Computed values

Crystal; Symmetry; System; Theory; Remark; Result; observed
Pb (elemental lead); #225; -; PBEsol; -; "lattice constant a 4.935 Å; density 11.45 g/cm³; mean distance to the nearest neighbour 3.490 Å; shortest distance from Pb to its first shell of neighbours 3.490 Å; longest distance from Pb to its first shell of neighbours 3.490 Å"; a = 4.95 Å (cF4, 298 K), density = 11.4 g/cm³ (fcc, 298 K)
Li₂IrFeO₄; #166; under 6 GPa; PBE; doubtful: the run may have ended in a false, metastable or unconverged electronic or spin state; "lattice constant a 2.978 Å; lattice constant c 28.12 Å; density 7.519 g/cm³; mean distance to the nearest neighbour 2.054 Å; shortest distance from Fe to its first shell of neighbours 2.010 Å; longest distance from Fe to its first shell of neighbours 2.010 Å"; -
LaMnP; #194; -; PBE; -; "lattice constant a 4.143 Å; lattice constant c 25.11 Å"; -
BaGd₂Te₄; #62; -; PBE+U; -; "lattice constant a 13.87 Å; lattice constant b 4.532 Å; lattice constant c 16.43 Å"; a = 13.692, b = 4.482, c = 16.26 Å (diffraction, on the paper's own axes)
moganite (SiO2); C2/c; -1% uniaxial strain along [001]; r²SCAN; -; "lattice constant a 13.77 Å; lattice constant b 4.856 Å; lattice constant c 8.637 Å; density 2.654 g/cm³; mean distance to the nearest neighbour 1.612 Å; shortest distance from Si to its first shell of neighbours 1.611 Å"; unstrained SiO2 (hexagonal): density = 2650 kg/m³, or 2.65 g/cm³ (298 K)
InGaPSb; #25; -2.4% equibiaxial strain in (001); PBE; -; "lattice constant a 4.152 Å; lattice constant b 4.209 Å; lattice constant c 6.259 Å; density 5.120 g/cm³; mean distance to the nearest neighbour 2.533 Å; shortest distance from In to its first shell of neighbours 2.586 Å"; -
Co₂Al₁₃Cd; #38; +0.5% equibiaxial strain in (001); PBE; -; "lattice constant a 8.591 Å; lattice constant b 5.308 Å; lattice constant c 11.65 Å; density 3.631 g/cm³; mean distance to the nearest neighbour 2.547 Å; shortest distance from Co to its first shell of neighbours 2.423 Å"; -
MgCd₂O₃; #156; under 16 GPa; PBEsol; -; "lattice constant a 3.242 Å; lattice constant c 8.573 Å; density 6.324 g/cm³; mean distance to the nearest neighbour 1.992 Å; mean distance from the Cd site to its 4 nearest neighbours 2.109 Å"; -
monoclinic Nb6C5; C2/m; -2.4% biaxial strain in the (001) plane; PBEsol; -; "lattice constant a 5.310 Å; lattice constant b 9.177 Å; lattice constant c 5.498 Å; density 8.091 g/cm³; mean distance to the nearest neighbour 2.124 Å; shortest distance from C to its first shell of neighbours 2.102 Å"; Nb6C5 (C2/m): a = 5.447, b = 9.435, c = 5.447 Å (diffraction, on the paper's own axes)
Sr₂TiNbO₆; #123; -; PBEsol; -; "lattice constant a 3.963 Å; lattice constant c 7.916 Å; density 5.502 g/cm³; mean distance to the nearest neighbour 2.124 Å; shortest distance from Ti to its first shell of neighbours 1.966 Å; longest distance from Ti to its first shell of neighbours 1.982 Å"; -
Na₄MoWO₈; #216; -; r²SCAN; -; "lattice constant a 9.069 Å; density 4.449 g/cm³; mean distance to the nearest neighbour 1.952 Å; shortest distance from Mo to its first shell of neighbours 1.777 Å; longest distance from Mo to its first shell of neighbours 1.777 Å"; -
InB₄As₅; #160; -; rev-vdW-DF2; -; "lattice constant a 3.348 Å; lattice constant c 50.98 Å; density 5.362 g/cm³; mean distance to the nearest neighbour 2.144 Å"; -
Au₃Cu₅Sb₈; #164; +2% equibiaxial strain in (0001); r²SCAN; -; "lattice constant a 4.365 Å; lattice constant c 20.72 Å; density 9.148 g/cm³; mean distance to the nearest neighbour 2.678 Å; shortest distance from Au to its first shell of neighbours 2.628 Å; longest distance from Au to its first shell of neighbours 2.901 Å"; -
Ni₃Fe; #139; +2.4% equibiaxial strain in (001); PBEsol; -; "lattice constant a 3.568 Å; lattice constant c 6.771 Å; density 8.935 g/cm³; mean distance to the nearest neighbour 2.459 Å; shortest distance from Ni to its first shell of neighbours 2.459 Å; longest distance from Ni to its first shell of neighbours 2.523 Å"; -
ScVMo₂; #10; -; PBEsol; -; "lattice constant a 2.765 Å; lattice constant b 4.286 Å; lattice constant c 5.345 Å; density 7.629 g/cm³; mean distance to the nearest neighbour 2.647 Å; β of the conventional cell 98.52 °"; -
ReRu9; P-6m2; -1% biaxial strain in the (0001) plane; LDA; -; "lattice constant a 2.652 Å; lattice constant c 21.24 Å; density 14.06 g/cm³; mean distance to the nearest neighbour 2.614 Å; shortest distance from Re to its first shell of neighbours 2.640 Å; longest distance from Re to its first shell of neighbours 2.652 Å"; -
InGaP₂; #8; -0.5% equibiaxial strain in (001); PBEsol; -; "lattice constant a 13.19 Å; lattice constant b 3.970 Å; lattice constant c 11.38 Å; density 4.552 g/cm³; mean distance to the nearest neighbour 2.394 Å; shortest distance from In to its first shell of neighbours 2.503 Å"; -
TiPdSi2; P21/m; +1.6% biaxial strain in the (100) plane; PBE; -; "lattice constant a 4.830 Å; lattice constant b 3.601 Å; lattice constant c 7.093 Å; density 5.675 g/cm³; mean distance to the nearest neighbour 2.441 Å; shortest distance from Ti to its first shell of neighbours 2.564 Å"; -
Fe₄Ni; #12; -1.5% equibiaxial strain in (100); PBE; -; "lattice constant a 8.438 Å; lattice constant b 2.434 Å; lattice constant c 6.165 Å; density 8.220 g/cm³; mean distance to the nearest neighbour 2.431 Å; shortest distance from Fe to its first shell of neighbours 2.426 Å"; -
In₂Ga₅AlN₈; #8; +1.5% equibiaxial strain in (100); PBEsol; -; "lattice constant a 21.80 Å; lattice constant b 3.299 Å; lattice constant c 5.739 Å; density 5.977 g/cm³; mean distance to the nearest neighbour 1.961 Å; shortest distance from N to its first shell of neighbours 1.894 Å"; -
HfTa₄W₂C₇; #160; +1.5% equibiaxial strain in (0001); r²SCAN; -; "lattice constant a 3.201 Å; lattice constant c 53.34 Å; density 14.25 g/cm³; mean distance to the nearest neighbour 2.227 Å; shortest distance from Hf to its first shell of neighbours 2.284 Å; longest distance from Hf to its first shell of neighbours 2.294 Å"; -
WMo₃N₄; #42; under uniaxial strain of +1.6% in the [010] direction; PBEsol; -; "lattice constant a 5.654 Å; lattice constant b 5.784 Å; lattice constant c 9.837 Å; density 10.90 g/cm³; mean distance to the nearest neighbour 2.157 Å; shortest distance from Mo to its first shell of neighbours 2.157 Å"; -
SrAg₂Si₂; #139; -; PBEsol; -; "lattice constant a 4.340 Å; lattice constant c 10.37 Å; density 6.112 g/cm³; mean distance to the nearest neighbour 2.629 Å; shortest distance from Ag to its first shell of neighbours 2.596 Å; longest distance from Ag to its first shell of neighbours 2.596 Å"; a = 4.383, c = 10.464 Å (X-ray powder diffraction), density = 5.94 g/cm³ (ThCr2Si2 type, X-ray density, X-ray diffraction)
GdCo3B2; P6/mmm; -; PBEsol; -; "lattice constant a 4.973 Å; lattice constant c 2.965 Å; density 9.298 g/cm³; mean distance to the nearest neighbour 2.198 Å; shortest distance from B to its first shell of neighbours 2.064 Å; longest distance from B to its first shell of neighbours 2.064 Å"; a = 5.066 Å (298 K)